We ran DFT-PBEsol on orthorhombic Sn₂LuCsO₆ (space group Amm2, no. 38) (at 1.5 GPa) and found that its volume is 13.5 Å³ per atom.

When rhombohedral KS₃Cl (space group R3m, no. 160) is calculated with MACE-MPA-0 (machine-learned potential), the volume is 30.6 Å³ per atom.

We ran CHGNet 0.3.0 (machine-learned potential) on trigonal GeSi₅C₆ (space group P3m1, no. 156) (+3% uniaxial strain along [11-20]) and found that its volume is 10.8 Å³ per atom.

When NdMn2Si2 (space group I4/mmm) (+2.25% uniaxial strain along [110]) is calculated with DFT-PBEsol, the volume is 15.9 Å³ per atom. As measured, unstrained NdMn2Si2 (I4/mmm) has a volume of 16.73 Å³/atom (diffraction).

When orthorhombic Hf₃ZrO₈ (space group Pmm2, no. 25) is calculated with MACE-MPA-0 (machine-learned potential), the volume is 21.3 Å³ per atom.

When AlIn2GaO6 (space group R3) is calculated with DFT-PBE, the volume is 11.2 Å³ per atom.

We ran DFT-PBE on high-temperature clinoenstatite (MgSiO3) (space group C2/c) and found that its volume is 11.1 Å³ per atom. Experimentally, MgSiO3 (Pbca) has a volume of 10.41 Å³/atom (diffraction).

When C36 Laves phase Co₂Nb (+2.4% uniaxial strain along [1-100]) is calculated with MACE-MPA-0 (machine-learned potential), the volume is 12.9 Å³ per atom. In the lab, unstrained Co2Nb (Fd-3m) shows a volume of 12.95 Å³/atom (diffraction).

When orthorhombic Ti₃HfN₄Cl₄ (space group Cmm2, no. 35) is calculated with vdW-DF-cx, the volume is 17.4 Å³ per atom.

When cubic AuCuPdGe (space group F4̄3m, no. 216) (at 5 GPa) is calculated with DFT (LDA), the volume is 14.2 Å³ per atom.

When tetragonal NiSi₂ (nickel disilicide) (space group I4/mmm, no. 139) is calculated with GFN1-xTB (tight binding) (remark: doubtful: it relaxed to a cell whose proportions differ from the given one's by over 8%), the volume is 15.3 Å³ per atom. Measurements on NiSi2 (Fm-3m) find a volume of 13.17 Å³/atom (diffraction).

We ran DFT-PBEsol on orthorhombic VLiCs₂S₄ (space group Fddd, no. 70) (+1.2% uniaxial strain along [010]) and found that its volume is 29.9 Å³ per atom. When unstrained VLiCs2S4 (Fddd) is measured, the volume is 29.98 Å³/atom (diffraction).

When rhombohedral CsPbCl₃ (caesium lead chloride) (space group R3m, no. 160) (+1% biaxial strain in the (0001) plane) is calculated with SevenNet-l3i5 (machine-learned potential) (remark: doubtful), the volume is 38.1 Å³ per atom. Experiment gives unstrained CsPbCl3 (Pm-3m) a volume of 35.22 Å³/atom (diffraction).

When tetragonal TiZrN₂ (space group P4/mmm, no. 123) (-0.5% biaxial strain in the (110) plane) is calculated with DFT-PBE, the volume is 10.9 Å³ per atom.

When orthorhombic Pb₂Cs₂Cl₃I₃ (space group Pmm2, no. 25) is calculated with DFT-PBE, the volume is 45.3 Å³ per atom.

We ran DFT (r2SCAN) on tetragonal SrBi₂Ta₂O₉ (strontium bismuth tantalum oxide) (space group I4/mmm, no. 139) (at 2 GPa) and found that its volume is 13.3 Å³ per atom. Experiment gives SrBi2Ta2O9 (I4/mmm) at ambient pressure a volume of 13.85 Å³/atom (diffraction).

When δ-molybdenum mononitride (space group P6₃mc, no. 186) (-1% uniaxial strain along [0001]) is calculated with DFT-PBE, the volume is 10.1 Å³ per atom. Experiment gives unstrained MoN (P63mc) a volume of 10.01 Å³/atom (diffraction).

When orthorhombic HfMgCaGe₂ (space group Cmmm, no. 65) (+2% biaxial strain in the (001) plane) is calculated with DFT-PBE, the volume is 21.5 Å³ per atom.

We ran PBE+D3(BJ) on hexagonal SnMgNa₂ (space group P6₃/mmc, no. 194) (remark: doubtful: the cell isn't fully relaxed) and found that its volume is 27.1 Å³ per atom. When it is measured, the volume is 27.85 Å³/atom (293 K, diffraction).

We ran MACE-MPA-0 (machine-learned potential) on SrAl2ZrO6 (space group I-42m) and found that its volume is 10.5 Å³ per atom.

We ran PET-OMAD-S (machine-learned potential) on tetragonal Ta₂O₅ (ditantalum pentoxide) (space group I4/mmm, no. 139) (at 2 GPa) and found that its volume is 18.6 Å³ per atom. When Ta2O5 (Pmmm) at ambient pressure is measured, the volume is 12.73 Å³/atom (diffraction).

When InAl2P2As (space group P3m1) is calculated with DFT-PBEsol, the volume is 22.8 Å³ per atom.

We ran PBE+D3(BJ) on trigonal MoZrTeO₈ (space group P3m1, no. 156) and found that its volume is 16.8 Å³ per atom.

We ran rev-vdW-DF2 on trigonal Mo₃TiSe₃Te₅ (space group P3m1, no. 156) (-3% biaxial strain in the (0001) plane) and found that its volume is 22.8 Å³ per atom.

When cubic KSF (+3% biaxial strain in the (001) plane) is calculated with PET-OMat-S (machine-learned potential), the volume is 16.1 Å³ per atom. When unstrained K2SiF6 (Fm-3m) is measured, the volume is 14.95 Å³/atom (298 K, diffraction).

When trigonal Al₃NP₂ (space group P3m1, no. 156) is calculated with MACE-MPA-0 (machine-learned potential), the volume is 17.2 Å³ per atom.

When monoclinic W₂Nb₂S₇Se (space group Pm, no. 6) (-3.6% uniaxial strain along [100]) is calculated with PBE+D3(BJ), the volume is 17.9 Å³ per atom.

When orthorhombic Zr₂NbO₆ (space group Immm, no. 71) is calculated with DFT-PBE, the volume is 10.9 Å³ per atom.

When rhombohedral Zn₆PAs₃ (space group R3̄m, no. 166) is calculated with DFT-PBE, the volume is 20.4 Å³ per atom.

When rhombohedral MnEuO₂ (space group R3̄m, no. 166) (+1% biaxial strain in the (0001) plane) is calculated with MACE-MPA-0 (machine-learned potential) (remark: not the ground state), the volume is 14.2 Å³ per atom.

We ran PET-MAD-S 1.6 (machine-learned potential) on hexagonal ZrN (zirconium(III) nitride) (space group P6₃/mmc, no. 194) (+3% biaxial strain in the (0001) plane) and found that its volume is 12.6 Å³ per atom. When unstrained ZrN (Fm-3m) is measured, the volume is 11.99 Å³/atom (diffraction).

We ran MACE-MPA-0+D3(BJ) (machine-learned potential) on monoclinic LaLuO₃ (lanthanum lutetium oxide) (space group C2/m, no. 12) (+1% uniaxial strain along [100]) and found that its volume is 14.5 Å³ per atom.